AlAs$_6$In$_5$ [Immm] | PET-OMat-S (machine-learned potential) | average volume per atom: 24.5 Å3/atom
Ba$_2$NbO$_6$V [P4/mmm], +1.5% uniaxial strain along [001] | PBEsol | average volume per atom: 13.1 Å3/atom
MgMnO3 [Pm-3m] | CHGNet 0.3.0 (machine-learned potential) | average volume per atom: 10.4 Å3/atom
SeTe$_7$V$_4$ [P3m1] | rev-vdW-DF2 | average volume per atom: 24.5 Å3/atom
S$_4$TiZr [P2$_1$/m] | MACE-MPA-0+D3(BJ) (machine-learned potential) | average volume per atom: 18.5 Å3/atom
AlIn5N6 [P31m] | GFN1-xTB (tight binding) | average volume per atom: 16.5 Å3/atom
GeMg$_2$O$_6$Sn [R3], -1% biaxial strain in the (11-20) plane | MACE-MPA-0 (machine-learned potential) | average volume per atom: 10.5 Å3/atom
α-magnesium bismuthide [P$\bar{3}$m1] | PBE | average volume per atom: 28.6 Å3/atom
NbO$_8$TaV$_2$ [C2/m], -3% uniaxial strain along [100] | PBE | average volume per atom: 11.1 Å3/atom
AuMg$_3$ [P6$_3$/mmc], +1.6% biaxial strain in the (0001) plane | PBE | average volume per atom: 21.0 Å3/atom [measured: unstrained AuMg3 (P63/mmc): volume 19.72 Å³/atom (diffraction)]
Zr3GeO8 [I-42m], +1% uniaxial strain along [110] | PBE | average volume per atom: 11.2 Å3/atom [measured: unstrained Zr3GeO8 (I-42m): volume 10.91 Å³/atom (diffraction)]
AlB$_5$N$_3$P$_3$ [Amm2], at 1.5 GPa | r²SCAN+rVV10 | average volume per atom: 12.0 Å3/atom